GaSe, neutral Ga vacancy in a sheet, 32-atom cell; DFT-HSE06; calculated largest gap near EF 1.585 eV; cell spin magnetic moment 1 μB; maximum spin magnetic moment on a single atom 0.144 μB
rhombohedral Ge5Si7 [R3]; DFT (LDA); calculated largest gap near EF 0.391 eV; calculated electronic gap between occupied and empty levels 0.391 eV
rhombohedral ordered PbS0.5Se0.5 [R-3m], neutral V(S) defect, periodic cell with 28 atoms; HSE06@PBE; calculated largest gap near EF 0.737 eV; calculated electronic gap between occupied and empty levels 0.737 eV; vs measured: undoped PbS0.5Se0.5 (alloy, Fm-3m): band gap = 0.33 eV (300 K)
rhombohedral YAlO3 [R32], neutral V(Y) defect, periodic cell with 40 atoms; DFT-r2SCAN; calculated largest gap near EF 4.056 eV; calculated electronic gap between occupied and empty levels 0.581 eV
Cd3SSe2 [Cm], Cl substituting for S (site 1 of 2), 1 in 6; DFT-r2SCAN; calculated largest gap near EF 1.131 eV; calculated electronic gap between occupied and empty levels 0.000 eV
In2SeS [R3m], neutral S vacancy, 28-atom cell; HSE06@PBE; calculated largest gap near EF 1.171 eV; calculated electronic gap between occupied and empty levels 1.171 eV
HfSnS4 [P3m1], Cl substituting for S (site 1 of 4), 1 in 16; HSEsol; calculated largest gap near EF 1.538 eV; calculated electronic gap between occupied and empty levels 0.000 eV
wurtzite MgTe, neutral V(Te) defect, periodic cell with 36 atoms; DFT-PBE; calculated largest gap near EF 1.548 eV; calculated electronic gap between occupied and empty levels 1.548 eV; vs measured: undoped MgTe (β, wurtzite, P63mc): band gap = 3.49 eV (direct)
alpha-rhombohedral B, neutral Li(i) defect, periodic cell with 48 atoms; DFT-PBEsol; calculated largest gap near EF 1.107 eV; calculated electronic gap between occupied and empty levels 0.000 eV; vs measured: undoped B (β-rhombohedral, R-3m): band gap = 1.5 eV (approximate)
rock salt SrSe [Fm-3m]; PBE0@PBE; calculated largest gap near EF 3.864 eV; calculated electronic gap between occupied and empty levels 3.864 eV; vs measured: optical gap = 3.73 eV (NaCl type, 300 K, absorption edge)
orthorhombic MgSiN2, neutral Si(Mg) defect, periodic cell with 32 atoms; DFT (LDA); calculated largest gap near EF 2.048 eV; calculated electronic gap between occupied and empty levels 2.048 eV; vs measured: undoped MgSiN2 (Pna21): band gap = 5.6 eV (X-ray emission and absorption)
rhombohedral ScGa2AlO6 [R3], neutral V(Al) defect, periodic cell with 40 atoms; DFT-PBEsol; calculated largest gap near EF 3.635 eV; calculated electronic gap between occupied and empty levels 0.143 eV
orthorhombic Ba4Ti2PtO10 [Cmce], neutral H(i) defect, periodic cell with 34 atoms; PBEsol0; calculated largest gap near EF 3.098 eV; calculated electronic gap between occupied and empty levels 3.098 eV; cell spin magnetic moment 1 μB; maximum spin magnetic moment on a single atom 0.467 μB
P2-type NaCoO2; AM05; calculated largest gap near EF 0.588 eV; calculated electronic gap between occupied and empty levels 0.588 eV
tetragonal Pb3Ti2SnO9 [P4mm], neutral H(i) defect, periodic cell with 30 atoms; DFT-r2SCAN; calculated largest gap near EF 0.322 eV; calculated electronic gap between occupied and empty levels 0.292 eV
cubic CoSbS [P2_13], neutral Sb(Co) defect, periodic cell with 24 atoms; DFT-HSE06; calculated largest gap near EF 0.702 eV; calculated electronic gap between occupied and empty levels 0.702 eV; vs measured: undoped CoSbS (Pbca): band gap = 0.69 eV (polycrystal, Arrhenius slope of the intrinsic resistivity above 700 K)
orthorhombic ordered Hf0.75Zr0.25O2 [Amm2], neutral Hf(i) defect, periodic cell with 24 atoms; DFT-PBEsol; calculated largest gap near EF 2.362 eV; calculated electronic gap between occupied and empty levels 0.854 eV
monoclinic SbAsF6 [Pm]; HSE06@PBE; calculated largest gap near EF 5.932 eV; calculated electronic gap between occupied and empty levels 5.932 eV
trigonal Se; DFT-HSE06; calculated largest gap near EF 1.152 eV; calculated electronic gap between occupied and empty levels 1.152 eV; vs measured: band gap = 1.8 eV (298 K)
In2AlGaS6 [R3], neutral In vacancy (site 1 of 2), 30-atom cell; DFT-PBEsol; calculated largest gap near EF 0.645 eV; calculated electronic gap between occupied and empty levels 0.000 eV
trigonal ScGa3Al2N6 [P3m1], neutral V(Al) defect (site 2 of 2), periodic cell with 36 atoms; DFT (LDA) (remark: doubtful: the moment doesn't fit the electron count, so bands are partly filled on this k-mesh); calculated largest gap near EF 1.925 eV; calculated electronic gap between occupied and empty levels 0.000 eV
t-ZrO2; DFT-PBEsol; calculated largest gap near EF 3.997 eV; calculated electronic gap between occupied and empty levels 3.997 eV; vs measured: band gap = 5.8 eV (tetragonal)
MgGa2GeN4 [I-4], Sc substituting for Ga (site 2 of 2), 1 in 10; DFT-r2SCAN; calculated largest gap near EF 2.520 eV; calculated electronic gap between occupied and empty levels 2.520 eV
monoclinic K2NiAs2 [C2/c]; DFT-HSE06; calculated largest gap near EF 1.411 eV; calculated electronic gap between occupied and empty levels 1.411 eV
orthorhombic AlNbO4 [Cmmm], As(O) defect (next to 1 Al and 2 Nb), on 1 of 16 sublattice sites; DFT-PBE; calculated largest gap near EF 0.585 eV; calculated electronic gap between occupied and empty levels 0.299 eV
monoclinic ordered Hf0.5Zr0.5O2 [Pc]; DFT (LDA); calculated largest gap near EF 3.787 eV; calculated electronic gap between occupied and empty levels 3.787 eV
monoclinic Cs2MnTe2 [C2/c]; r2SCAN0; calculated largest gap near EF 4.003 eV; calculated electronic gap between occupied and empty levels 4.003 eV; maximum spin magnetic moment on a single atom 4.503 μB
trigonal MgZn2Te3 [P3m1]; DFT-PBE; calculated largest gap near EF 1.407 eV; calculated electronic gap between occupied and empty levels 1.407 eV
rhombohedral Al4C3, Hg(Al) defect (site 1 of 2), on 1 of 16 sublattice sites; revPBE; calculated largest gap near EF 0.560 eV; calculated electronic gap between occupied and empty levels 0.000 eV; vs measured: undoped Al4C3 (R-3m): band gap = 3.0 eV (approximate value)
Ga4TeSeS2 [P3m1]; HSE06@PBE; calculated largest gap near EF 1.078 eV; calculated electronic gap between occupied and empty levels 1.078 eV
SiGe [P3m1], Sb substituting for Ge (site 1 of 3), 1 in 12; DFT-r2SCAN; calculated largest gap near EF 0.541 eV; calculated electronic gap between occupied and empty levels 0.000 eV; vs measured: Si0.5Ge0.5 (alloy, amorphous): optical gap = 1.45 eV (film, hydrogenated a-Si,Ge:H, about 50 at.% Ge, glow discharge, Tauc plot)
trigonal TiSnS2Se2 [P3m1], Cl(S) defect (next to 3 Sn), on 1 of 8 sublattice sites; PBE0; calculated largest gap near EF 0.675 eV; calculated electronic gap between occupied and empty levels 0.000 eV